Calculated properties

Within PBEsol, nickelphosphide (trinickel phosphide) is found to have a formation energy of -0.51 eV/atom. When it is measured, the formation enthalpy is -202.5 kJ/mol (Fe3P type, from red phosphorus).

LaAu (space group Pnma) was studied in BEEF-vdW, where its formation energy equals -0.81 eV/atom.

olivine lithium manganese(II) phosphate was studied in r2SCAN+rVV10, where its volume equals 10.6 Å³/atom. Experiment gives LiMnPO4 (Pnma) a volume of 10.81 Å³/atom (diffraction).

Within PBE0, K₃GdF₆ (space group P2₁/c) is found to have a calculated least direct gap of 8.99 eV.

SiS2-type beryllium dichloride was studied in r2SCAN-L, where its formation energy equals -1.57 eV/atom. Experimentally, it has a formation enthalpy of -490.8 kJ/mol (orthorhombic, 298 K).

Within PBE, K₃SmGa₃B₁₂S₁₂I (space group P6₃22) is found to have a formation energy of -0.82 eV/atom.

Within B3LYP, Sr₅Nb₄O₁₅ (space group P3̄c1) is found to have a volume of 13.7 Å³/atom. Experimentally, it has a volume of 13.30 Å³/atom (293 K, diffraction).

KAg₂SbS₄ (space group I4̄2m) was studied in r2SCAN+rVV10, where its formation energy equals -0.48 eV/atom.

Within rev-vdW-DF2, SmScO3 (space group Pnma) is found to have a formation energy of -3.71 eV/atom.

LuIr₂ (space group Fd3̄m) was studied in HSE06+D3, where its volume equals 16.7 Å³/atom. Experiment gives it a volume of 17.18 Å³/atom (diffraction).

Within rev-vdW-DF2, Sr₂SnS₃F₂ (space group Pnma) is found to have a lattice constant a of 5.937 Å, a lattice constant b of 18.949 Å and a lattice constant c of 5.924 Å. Measurements on it find a = 5.936, b = 18.842, c = 5.949 Å (diffraction, on the paper's own axes).

K₂Au₂SnS₄ (space group P1̄) was studied in vdW-DF3-opt2, where its formation energy equals -0.71 eV/atom.

Within optB88-vdW, kyawthuite (bismuth antimonate) (space group C2/c) is found to have a lattice constant a of 12.105 Å, a lattice constant b of 4.986 Å, a lattice constant c of 5.538 Å and a cell angle β of 106.07 degrees. In the lab, it shows b = 4.878 Å (single crystal, single-crystal XRD, on the paper's own axes).

Within PBE0, BaCu₂GeS₄ (space group P3₁21) is found to have a calculated band gap of 3.16 eV. Measurements on it find a band gap of 2.47 eV (powder).

Within HSE06, spinel FeV₂O₄ is found to have a calculated band gap of 2.17 eV.

Within r2SCAN-L, rocksalt calcium monosulfide (space group Fm3̄m) (remark: without LO-TO splitting) is found to have a highest zone-center phonon frequency of 231 cm-1. Experimentally, it has a highest zone-centre phonon of 232 cm⁻¹ (infrared spectroscopy).